First-principles data

When Ta₂W₃ in R-3m is calculated with GGA-PBEsol, the DOS within ~0.2 eV of EF is 0.503 states/eV per atom. When Ti₂PdSb₃ in P-4m2 is calculated with r²SCAN, the DOS within ~0.2 eV of EF is 0.627 states/eV per atom, the shear modulus (VRH average) is 36.05 GPa, the VRH Young's modulus is 97.33 GPa, the elastic constant C11 is 149.6 GPa, the elastic constant C12 is 112.6 GPa and the elastic constant C13 is 71.96 GPa. As measured, unstrained NpS (Fm-3m) has an ordered moment of 0.7 μB (for Np). When NpS in Fm-3m (+2.4% biaxial strain in the (001) plane) is calculated with HSE06 (remark: doubtful: the cells may be in different spin or electronic states, so their differences needn't come from the stated change), the DOS within ~0.2 eV of EF is 0.442 states/eV per atom, the spin polarization near the Fermi level is 16.83 %, the largest local spin magnetic moment μ_spin is 3.728 Bohr magnetons, the strain-induced change in total energy is -196.4 meV per atom and the mean in-plane stress (negative in compression) is 0.640 GPa. We ran HISS+SOC on fluorite-type PtSn₂ in Fm-3m (-1.5% biaxial strain in the (111) plane) and found that its DOS within ~0.2 eV of EF is 0.268 states/eV per atom, its mean carrier speed at the Fermi energy is 9.242 10⁵ m/s, its strain-induced change in total energy is 5.421 meV per atom and its mean in-plane stress (negative in compression) is -2.453 GPa. When Ti₅Mo in Amm2 is calculated with vdW-DF-C09, the DOS within ~0.2 eV of EF is 1.516 states/eV per atom. We ran r²SCAN on Rh3IrAl4 in P4/mmm and found that its DOS within ~0.2 eV of EF is 0.265 states/eV per atom, its shear modulus (VRH average) is 115.8 GPa, its VRH Young's modulus is 296.2 GPa, its elastic constant C11 is 362.9 GPa, its elastic constant C12 is 152.8 GPa and its elastic constant C13 is 155.4 GPa. When Co₃Rh₅ in P4/mmm (on the lattice of Co3Pd5) is calculated with LDA, the DOS within ~0.2 eV of EF is 1.673 states/eV per atom, the spin polarization near the Fermi level is 0.30 % and the largest local spin magnetic moment μ_spin is 1.567 Bohr magnetons. We ran LDA on RuPt2NiAl4 in Cmmm (+2% biaxial strain in the (010) plane, other dimensions held) and found that its DOS within ~0.2 eV of EF is 0.406 states/eV per atom. We ran GGA-PBEsol on CuZnGa2 in Cmcm and found that its DOS within ~0.2 eV of EF is 0.259 states/eV per atom, its shear modulus (VRH average) is 24.97 GPa, its VRH Young's modulus is 68.50 GPa, its Hill-averaged Poisson ratio is 0.372, its polycrystalline longitudinal sound velocity is 4.075 km/s and its transverse acoustic velocity vT in polycrystalline form is 1.841 km/s. We ran GGA-PBEsol on LaAu₄Pb₃ in P4/mmm (remark: doubtful) and found that its DOS within ~0.2 eV of EF is 0.352 states/eV per atom. We ran LDA on C15 UIr₂ and found that its DOS within ~0.2 eV of EF is 1.746 states/eV per atom, its spin polarization near the Fermi level is 34.10 % and its largest local spin magnetic moment μ_spin is 0.905 Bohr magnetons. We ran N12 on Hf₅In₂N₃ in R-3m and found that its DOS within ~0.2 eV of EF is 0.365 states/eV per atom. When Ru₂RhNi₂Ga₅ in R-3m (+1% uniaxial strain along [0001]) is calculated with GGA-PBEsol, the DOS within ~0.2 eV of EF is 0.422 states/eV per atom, the strain-induced change in total energy is 0.803 meV per atom and the uniaxial stress (tension positive) is 2.169 GPa. When MgAgAs-type ErNiSb (+1% biaxial strain in the (110) plane) is calculated with HSE12s, the DOS within ~0.2 eV of EF is 0.028 states/eV per atom, the spin polarization near the Fermi level is 17.01 % and the largest local spin magnetic moment μ_spin is 3.038 Bohr magnetons. When YCu₂GeP in I4mm is calculated with r²SCAN, the DOS within ~0.2 eV of EF is 0.426 states/eV per atom. When Zr₃Nb₃Ir₂ in Pmm2 (on the lattice of Ti3Nb3Ir2) is calculated with GGA-PBEsol, the DOS within ~0.2 eV of EF is 0.731 states/eV per atom, the shear modulus (VRH average) is 94.26 GPa, the VRH Young's modulus is 255.8 GPa, the Hill-averaged Poisson ratio is 0.357, the polycrystalline longitudinal sound velocity is 5.888 km/s and the transverse acoustic velocity vT in polycrystalline form is 2.779 km/s. We ran GGA-PBEsol on WMo3VC5 in Amm2 (-1% uniaxial strain along [001]) and found that its DOS within ~0.2 eV of EF is 0.381 states/eV per atom, its strain-induced change in total energy is 1.744 meV per atom and its uniaxial stress (tension positive) is -4.999 GPa. We ran r²SCAN on B19 TiPd in Pmma (-1.2% uniaxial strain along [100]) and found that its DOS within ~0.2 eV of EF is 1.031 states/eV per atom, its mean carrier speed at the Fermi energy is 3.201 10⁵ m/s, its strain-induced change in total energy is 0.873 meV per atom and its uniaxial stress (tension positive) is -1.978 GPa. When β-NiZn in Pm-3m is calculated with HSE06, the DOS within ~0.2 eV of EF is 0.469 states/eV per atom and the mean carrier speed at the Fermi energy is 5.843 10⁵ m/s. We ran GGA-PBEsol on GdCoGa₂ in Cmmm and found that its DOS within ~0.2 eV of EF is 0.765 states/eV per atom, its spin polarization near the Fermi level is 2.19 % and its largest local spin magnetic moment μ_spin is 6.811 Bohr magnetons. We ran optB88-vdW on RuCu₃Al₆ in P3m1 and found that its DOS within ~0.2 eV of EF is 0.203 states/eV per atom. When TaNbC₂ in P3m1 (on the lattice of TaNbN2) is calculated with AM05, the DOS within ~0.2 eV of EF is 0.653 states/eV per atom. When Pd₃TeSSe₄ in P3m1 (+1% biaxial strain in the (0001) plane) is calculated with r²SCAN, the DOS within ~0.2 eV of EF is 0.418 states/eV per atom. When Ta₇Mo in I4/mmm is calculated with GGA-PBEsol, the DOS within ~0.2 eV of EF is 1.190 states/eV per atom.